{"formula": "Ba2Bi3F13", "sg": "I4mm", "xc": "r2SCAN", "heat of formation [eV/atom]": -3.10}
{"formula": "MnIrAl", "sg": "P63/mmc", "xc": "r2SCAN", "heat of formation [eV/atom]": -0.63}
{"formula": "YCo3ZnB", "sg": "P6/mmm", "xc": "r2SCAN", "heat of formation [eV/atom]": -0.28}
{"formula": "La3Cu4ThO12", "sg": "Im-3", "xc": "r2SCAN", "heat of formation [eV/atom]": -2.32}
{"formula": "Cs3Mn4F12", "sg": "P4/mmm", "xc": "r2SCAN", "heat of formation [eV/atom]": -2.93}
{"formula": "K4MgCr2F11", "sg": "Pmma", "xc": "r2SCAN+U", "heat of formation [eV/atom]": -3.17}
{"formula": "O3-lithium cobalt oxide", "case": "spin polarisation off", "experimental value": "LiCoO2 (R-3m): formation enthalpy -678.1 kJ/mol (powder, 298 K, high-temperature oxide melt drop solution calorimetry)", "xc": "r2SCAN+U", "heat of formation [eV/atom]": -1.70}
{"formula": "WOsIr", "sg": "Pnma", "xc": "r2SCAN", "heat of formation [eV/atom]": -0.16}
{"formula": "Zr2Ni3Si", "sg": "P63/mmc", "xc": "r2SCAN", "heat of formation [eV/atom]": -0.64}
{"formula": "PtBe2", "sg": "Cmcm", "xc": "r2SCAN", "heat of formation [eV/atom]": -0.59}
{"formula": "LiMgIrSn", "sg": "F-43m", "xc": "r2SCAN", "heat of formation [eV/atom]": -0.49}
{"formula": "CuCo2InTe4", "sg": "I-42m", "xc": "r2SCAN+rVV10", "heat of formation [eV/atom]": -0.15}
{"formula": "lutetium oxyfluoride (LuOF)", "sg": "R-3m", "xc": "HSE06+D3", "heat of formation [eV/atom]": -4.03}
{"formula": "octasulfur monoxide (S8O)", "sg": "P21", "xc": "r2SCAN+D4", "heat of formation [eV/atom]": -0.12}
{"formula": "NaZn4As3", "sg": "R-3m", "xc": "r2SCAN+rVV10", "heat of formation [eV/atom]": -0.34}
{"formula": "LiZrSi", "sg": "Pnma", "xc": "PBE", "heat of formation [eV/atom]": -0.54}
{"formula": "Ir2P2SeS", "sg": "P21", "xc": "r2SCAN", "heat of formation [eV/atom]": -0.79}
{"formula": "KMg4P3", "sg": "R-3m", "xc": "r2SCAN+rVV10", "heat of formation [eV/atom]": -0.79}
{"formula": "TaTcO4Cl4", "sg": "Cmm2", "xc": "r2SCAN+rVV10", "heat of formation [eV/atom]": -1.64}
{"formula": "Fe2GaAl", "sg": "I4/mmm", "xc": "r2SCAN", "heat of formation [eV/atom]": -0.11}
{"formula": "Cd2(CN2)F2", "sg": "P2/m", "xc": "r2SCAN", "heat of formation [eV/atom]": -1.03}
{"formula": "LiBi2FeS5", "sg": "C2/m", "xc": "r2SCAN", "heat of formation [eV/atom]": -0.59}
{"formula": "rock-salt strontium sulfide", "experimental value": "formation enthalpy -452.6 kJ/mol (298 K)", "xc": "PBE", "heat of formation [eV/atom]": -2.17}
{"formula": "Ba2BiScO6", "sg": "Fm-3m", "xc": "r2SCAN+rVV10", "heat of formation [eV/atom]": -2.76}